Simulation summary

Au3 Sn1 (space group Fm-3m) by GGA-PBEsol (remark: without LO-TO splitting) → highest-frequency Γ mode without LO–TO splitting 109 1/cm
Al1 O1 Zr3 (space group Cmcm) by SevenNet-l3i5 (machine-learned potential) (remark: without LO-TO splitting) → highest-frequency Γ mode without LO–TO splitting 430 1/cm
Mn1 Ni1 Si2 Sr1 (space group C2) by PET-OMat-S (machine-learned potential) (remark: without LO-TO splitting) → highest-frequency Γ mode without LO–TO splitting 374 1/cm
Cr7 Ni1 (space group Im-3m) by GGA-PBEsol (remark: doubtful; without LO-TO splitting) → highest-frequency Γ mode without LO–TO splitting 347 1/cm
Ta1 Ti1 W4 (space group F-43m) by SevenNet-0 (machine-learned potential) (remark: without LO-TO splitting) → highest-frequency Γ mode without LO–TO splitting 206 1/cm
ZrSc2Pt3Hg3 (space group Amm2) by PET-OMAD-S (machine-learned potential) (remark: without LO-TO splitting) → highest-frequency Γ mode without LO–TO splitting 200 1/cm
C4H3N3 (space group Pc), at 3 GPa by r2SCAN+D3(BJ) (remark: without LO-TO splitting) → highest-frequency Γ mode without LO–TO splitting 3289 1/cm
Pb3 Pd1 Sr1 (space group I4mm) by GGA-PBEsol (remark: without LO-TO splitting) → highest-frequency Γ mode without LO–TO splitting 164 1/cm
Li2 Lu2 Pb1 Pd2 Si1 (space group R3m) by GGA-PBEsol (remark: without LO-TO splitting) → highest-frequency Γ mode without LO–TO splitting 391 1/cm
LiZn2GaO4 (space group I-42m) by MACE-MPA-0 (machine-learned potential) (remark: without LO-TO splitting) → highest-frequency Γ mode without LO–TO splitting 598 1/cm
Ba1 I1 O6 Sc1 (space group P312) by SevenNet-0 (machine-learned potential) (remark: without LO-TO splitting) → highest-frequency Γ mode without LO–TO splitting 627 1/cm
ScIn3C3 (space group P63/mmc) by GGA-PBEsol (remark: without LO-TO splitting) → highest-frequency Γ mode without LO–TO splitting 641 1/cm
Eu2Pd2Ag (space group C2/c) by MACE-MPA-0 (machine-learned potential) (remark: without LO-TO splitting) → highest-frequency Γ mode without LO–TO splitting 165 1/cm
Y6CP2S3 (space group C2/m) by MACE-MPA-0 (machine-learned potential) (remark: without LO-TO splitting) → highest-frequency Γ mode without LO–TO splitting 387 1/cm
Ca1 Ga1 Ge1 La1 (space group Amm2) by HSE (remark: without LO-TO splitting) → highest-frequency Γ mode without LO–TO splitting 200 1/cm
zirconium dodecaboride (ZrB12) (space group Fm-3m) by GGA-PBEsol (remark: without LO-TO splitting) → highest-frequency Γ mode without LO–TO splitting 1101 1/cm; vs expt.: highest zone-centre phonon 1090 cm⁻¹ (single crystal, polarised Raman scattering)
Al5 Ti6 V1 (space group P2/m) by MACE-MPA-0 (machine-learned potential) (remark: without LO-TO splitting) → highest-frequency Γ mode without LO–TO splitting 305 1/cm
Al1 Co1 Cu1 (space group P3m1) by PET-OMat-S (machine-learned potential) (remark: without LO-TO splitting) → highest-frequency Γ mode without LO–TO splitting 351 1/cm
Co1 Mn1 Nb1 Pt1 (space group Pmmm) by r²SCAN (remark: doubtful; without LO-TO splitting) → highest-frequency Γ mode without LO–TO splitting 266 1/cm
C2 Cl4 N3 P1 (space group Cmcm), at 6 GPa by PET-MAD-S 1.6+D3(BJ) (machine-learned potential) (remark: without LO-TO splitting) → highest-frequency Γ mode without LO–TO splitting 1563 1/cm
Pd2AuAgSn4 (space group P-3m1) by MACE-MPA-0 (machine-learned potential) (remark: without LO-TO splitting) → highest-frequency Γ mode without LO–TO splitting 174 1/cm
Al1 Ga1 N3 Sc1 (space group P3m1), +1.8% shear strain between [0001] and [11-20] by GGA-PBEsol (remark: without LO-TO splitting) → highest-frequency Γ mode without LO–TO splitting 702 1/cm
Na3NbS2Se2 (space group Cmm2) by PET-OMat-S (machine-learned potential) (remark: without LO-TO splitting) → highest-frequency Γ mode without LO–TO splitting 426 1/cm
Al2 Mn5 (space group R-3m) by SevenNet-0 (machine-learned potential) (remark: without LO-TO splitting) → highest-frequency Γ mode without LO–TO splitting 341 1/cm
Ba1 Pb4 Se5 (space group Immm) by PET-MAD-S 1.6 (machine-learned potential) (remark: without LO-TO splitting) → highest-frequency Γ mode without LO–TO splitting 168 1/cm
PbHg4S3Se2 (space group Imm2) by PET-MAD-S 1.6 (machine-learned potential) (remark: without LO-TO splitting) → highest-frequency Γ mode without LO–TO splitting 238 1/cm
In1 P1 S1 Zn1 (space group R3m) by GGA-PBEsol (remark: without LO-TO splitting) → highest-frequency Γ mode without LO–TO splitting 343 1/cm
Ge1 H1 K1 O2 (space group Cmcm) by GGA-PBEsol (remark: without LO-TO splitting) → highest-frequency Γ mode without LO–TO splitting 2066 1/cm
Co5 Ni2 Pt1 (space group I4/mmm) by EAM (force field) (remark: without LO-TO splitting) → highest-frequency Γ mode without LO–TO splitting 304 1/cm
O6 Ru1 Sr1 Te1 (space group P312) by SevenNet-l3i5 (machine-learned potential) (remark: without LO-TO splitting) → highest-frequency Γ mode without LO–TO splitting 610 1/cm
Ba1 K1 Mo6 S6 (space group P-6) by GGA-PBEsol (remark: without LO-TO splitting) → highest-frequency Γ mode without LO–TO splitting 353 1/cm
ordered InO3Br0.5Cl0.5 (space group R3m) by MACE-MPA-0 (machine-learned potential) (remark: without LO-TO splitting) → highest-frequency Γ mode without LO–TO splitting 883 1/cm